Simulation summary

crystal, space group, case, method, remark, result, observed
Ba2MnVO6, Pmm2, -3% biaxial strain in the (001) plane, DFT (PBEsol), -, "density of states within about 0.2 eV of the Fermi energy 0.234 states/eV per atom; degree of spin polarisation around EF -18.78 %; maximum spin magnetic moment on a single atom 2.567 μ_B; average in-plane normal stress (+ tensile, − compressive) -9.707 GPa", -
Mn2Ag4GaPb, R-3m, -, WC, -, density of states within about 0.2 eV of the Fermi energy 0.349 states/eV per atom; degree of spin polarisation around EF -23.53 %; maximum spin magnetic moment on a single atom 4.119 μ_B, -
WHfO4, Cmmm, (001)-plane biaxial strain: -2.4%, LAK, -, density of states within about 0.2 eV of the Fermi energy 0.783 states/eV per atom, -
Cd5In3, P3m1, -, DFT (PBEsol), -, density of states within about 0.2 eV of the Fermi energy 0.396 states/eV per atom, -
Ni (nickel), Im-3m, -, revPBE, -, density of states within about 0.2 eV of the Fermi energy 1.706 states/eV per atom; Fermi-surface average of vF 2.596 10⁵ m/s; degree of spin polarisation around EF -70.03 %; maximum spin magnetic moment on a single atom 0.606 μ_B, "Ni (Fm-3m): ordered moment 0.6 μB (for Ni, reduced to saturation at 0 K)"
HfZrN2, P-3m1, -, SCAN, -, density of states within about 0.2 eV of the Fermi energy 0.325 states/eV per atom; Fermi-surface average of vF 4.317 10⁵ m/s, -
Pd2GeSi, Pmn21, -, revPBE, -, density of states within about 0.2 eV of the Fermi energy 0.245 states/eV per atom, -
Ti3Pt3Ga2B, Amm2, -, DFT (PBEsol), -, density of states within about 0.2 eV of the Fermi energy 0.796 states/eV per atom, -
HfTa2MoC4, R3m, -1.5% uniaxial strain along [1-100], WC, -, density of states within about 0.2 eV of the Fermi energy 0.316 states/eV per atom, -
ZrWSi4, C2/m, -, DFT (PBE), -, density of states within about 0.2 eV of the Fermi energy 0.311 states/eV per atom, -
Ge2VSbTe5, P3m1, (0001)-plane biaxial strain: -0.8%, revPBE, -, density of states within about 0.2 eV of the Fermi energy 0.437 states/eV per atom; degree of spin polarisation around EF 89.83 %; maximum spin magnetic moment on a single atom 2.152 μ_B, -
NiCu5, P4/mmm, -, DFT (PBE), -, density of states within about 0.2 eV of the Fermi energy 0.477 states/eV per atom, -
Nb2W2Mo, I4/mmm, (001)-plane biaxial strain: +4.5%, SCAN, -, "density of states within about 0.2 eV of the Fermi energy 0.602 states/eV per atom; energy relative to the unstrained structure 91.14 meV per atom; average in-plane normal stress (+ tensile, − compressive) 18.63 GPa", -
TiTaGe2, Pmm2, -, DFT (r2SCAN), -, density of states within about 0.2 eV of the Fermi energy 0.403 states/eV per atom; Fermi-surface average of vF 6.715 10⁵ m/s, -
IrNi2Cu2Al5, Cm, -, vdW-DF-cx, -, density of states within about 0.2 eV of the Fermi energy 0.363 states/eV per atom, -
L12 PtAu3, -, uniaxial strain ∥ [111]: +0.5%, DFT (r2SCAN), "doubtful: the k-mesh, or the interpolation on it, may be too coarse", density of states within about 0.2 eV of the Fermi energy 0.439 states/eV per atom; Fermi-surface average of vF 7.199 10⁵ m/s, -
Ta2SiGe, Pmm2, uniaxial strain ∥ [010]: +1%, DFT (r2SCAN), -, density of states within about 0.2 eV of the Fermi energy 0.332 states/eV per atom; Fermi-surface average of vF 7.356 10⁵ m/s; energy relative to the unstrained structure 0.907 meV per atom; axial stress under uniaxial loading (tensile positive) 1.729 GPa, -
TiAl (titanium aluminide), P-6m2, -, DFT (r2SCAN), -, density of states within about 0.2 eV of the Fermi energy 0.774 states/eV per atom; Fermi-surface average of vF 3.958 10⁵ m/s; degree of spin polarisation around EF -31.37 %; maximum spin magnetic moment on a single atom 0.419 μ_B, -
IrMnSb, F-43m, on the lattice of NiMnSb, DFT (PBEsol), -, density of states within about 0.2 eV of the Fermi energy 0.337 states/eV per atom; Fermi-surface average of vF 4.984 10⁵ m/s; degree of spin polarisation around EF 99.71 %; arithmetic mean of the Voigt and Reuss shear moduli 44.94 GPa; aggregate Young's modulus Y (VRH) 127.7 GPa; C11 319.6 GPa, -
hexagonal close-packed ruthenium, -, "(0001) biaxial strain, ε∥ = +1%, ε⊥ = 0", DFT (PBE), -, density of states within about 0.2 eV of the Fermi energy 0.791 states/eV per atom; Fermi-surface average of vF 6.864 10⁵ m/s, -
CdMnO2, R-3m, -, DFT (PBE), doubtful, density of states within about 0.2 eV of the Fermi energy 0.167 states/eV per atom; degree of spin polarisation around EF 84.50 %, -
GeSi3C4, Pmm2, "(001) biaxial strain, ε∥ = -3%, ε⊥ = 0", rev-vdW-DF2, -, "density of states within about 0.2 eV of the Fermi energy 0.194 states/eV per atom; energy relative to the unstrained structure 25.48 meV per atom; average in-plane normal stress (+ tensile, − compressive) -12.73 GPa", -
Bi2P2Te3, R-3m, -, DFT (r2SCAN), doubtful, density of states within about 0.2 eV of the Fermi energy 0.124 states/eV per atom, -
TiMoSi2, P21/m, -, DFT (PBE), -, density of states within about 0.2 eV of the Fermi energy 0.538 states/eV per atom, -